alpha-Sn
functional: GGA-PBEsol
electronic density of states near the Fermi level (within about 0.2 eV): 0.070 states/eV per atom
Hill-averaged shear modulus G_H: 21.72 GPa
E_VRH: 55.56 GPa
C11: 62.20 GPa
C12: 31.77 GPa
C44: 27.57 GPa
expt.: C11 69 GPa (semiconducting form), C12 29 GPa (diamond), C44 36.2 GPa (gray tin, 300 K); Sn (I41/amd): shear modulus 18 GPa, Young's modulus 55 GPa (polycrystal, rolled)

CuS (No. 131), +2% biaxial strain parallel to (001)
functional: GGA-PBEsol
electronic density of states near the Fermi level (within about 0.2 eV): 0.383 states/eV per atom
mean carrier speed at the Fermi energy: 6.409 10⁵ m/s
ΔE vs. the undeformed cell: 3.448 meV/atom

Ni5Gd (No. 191), uniaxial strain ∥ [11-20]: +1.5%
functional: GGA-PBEsol
electronic density of states near the Fermi level (within about 0.2 eV): 1.122 states/eV per atom
spin polarization near the Fermi level: -12.22 %
largest atomic spin magnetic moment: 6.869 μB
ΔE vs. the undeformed cell: 1.717 meV/atom
applied uniaxial stress (σ > 0 for tension): 2.699 GPa

CuCoCr6 (No. 187)
functional: WC
electronic density of states near the Fermi level (within about 0.2 eV): 1.506 states/eV per atom
spin polarization near the Fermi level: -13.85 %
largest atomic spin magnetic moment: 0.653 μB